Computed values

compound  space group  system  functional  theoretical Eg^dir [eV]  measured
ordered In₀.₇₅Al₀.₂₅As₀.₅P₀.₅  P3m1  -  TPSS  0.684  -
Cs₂SrF₄  I4/mmm  under 1 GPa  HSE06  7.765  -
Pb₄SnS₅  R3̄m  -  HSE06  0.589  -
LaTlSe₂  P6₃/mmc  -  optB88-vdW  2.319  -
ordered Mg₀.₇₅Hg₀.₂₅Te  Pm  -  GW (G0W0 from PBEsol)  1.899  -
KCdIrH₆  F4̄3m  -  HSE06  4.552  -
K₅AgO₂S  P4/mmm  -  r²SCAN  2.034  -
Ba₂Cu₂Cd₂S₅  C2/m  -1% uniaxial deformation along [001]  GGA-PBEsol  1.190  unstrained Ba2Cu2Cd2S5 (C2/m): band gap = 2.21 eV (UV-vis diffuse reflectance)